DFT results

BaWFeP2 (space group I-4m2), (100) surface, 3.8 Å film | PBEsol | mean distance to the nearest neighbour 2.462 Å | distance between the film's outermost nuclei 2.858 Å | shortest distance between two atoms 2.272 Å
UO2 (space group Fm-3m, cubic) | SCAN+rVV10 | largest spin moment on one atom 2.043 μB; vs expt.: ordered moment = 1.8 μB (fluorite, for U, 0 K)
ScIn2Ga2N5 (space group Cm, monoclinic) | LDA (remark: doubtful) | hole mass (harmonic mean over directions) 0.506 m_e
Zr3Nb2CN4 (space group Cm, monoclinic), Hf-on-Nb substitution (HfNb) (next to 3 C and 3 N), 1 out of 6 | HSE06 (remark: doubtful: it includes the strain energy of another functional's geometry) | substitution energy -1.09 eV
(001) CrNi4 surface (space group I4/m, tetragonal), 6.9-Å-thick slab | r²SCAN | work function 4.61 eV
Ca5Cu2Cd (space group I4/mcm, tetragonal) | HSEsol | density of states within about 0.4 eV of the Fermi level 0.551 states/eV per atom
CdIn2O4 (space group I41/amd, tetragonal), Ag-on-Cd substitution (AgCd), 1 out of 4 | r2SCAN+D3(BJ) | substitution energy 3.46 eV
K2UO4 (space group I4/mmm, tetragonal) | r2SCAN+D3(BJ)-ATM | formation energy -2.87 eV/atom; vs expt.: formation enthalpy = -1921 kJ/mol (298.15 K, National Bureau of Standards evaluation of thermochemical measurements)
LuCuSi (space group P63/mmc, hexagonal), Ca-on-Lu substitution (CaLu), 1 out of 8 | r²SCAN | lattice constant a 4.069 Å | lattice constant c 7.373 Å | mean distance from the doped site to its 12 nearest neighbours 3.027 Å | change in volume per atom 1.484 %
(100) Cs2YbCl4 surface (space group I4/mmm, tetragonal), 10.6-Å-thick slab | r²SCAN | electron affinity 0.93 eV
Zr3CuAl3Si2 (space group P-62m, hexagonal) | PBEsol | bulk modulus 136 GPa
TaNbC2 (space group R3m, rhombohedral) | HSE06 | computed band gap 0.00 eV
(0001) Mg8ScPt6 surface (space group R-3, rhombohedral), 10.8-Å-thick slab | optB88-vdW | density of states within about 0.2 eV of the Fermi level 0.455 states/eV per atom
(100) Hf2Zr3C5 surface (space group C2/m, monoclinic), 14.2-Å-thick slab | r²SCAN | mean distance to the nearest neighbour 2.238 Å | distance between the film's outermost nuclei 13.01 Å | shortest distance between two atoms 2.137 Å
TaMo4Se10 (space group P1), sheet, 2 layers | rVV10 | density of states within about 0.2 eV of the Fermi level 0.384 states/eV per atom
MgMoO4 (space group C2/c) | HSE06+D3(BJ) | computed widest gap near the Fermi level 4.443 eV | computed gap between filled and empty levels 4.443 eV; vs expt.: MgMoO4 (C2/m): optical gap = 4.97 eV (the energy at which the edge's Urbach tails converge, from 100 to 500 K, by optical absorption, on a single crystal)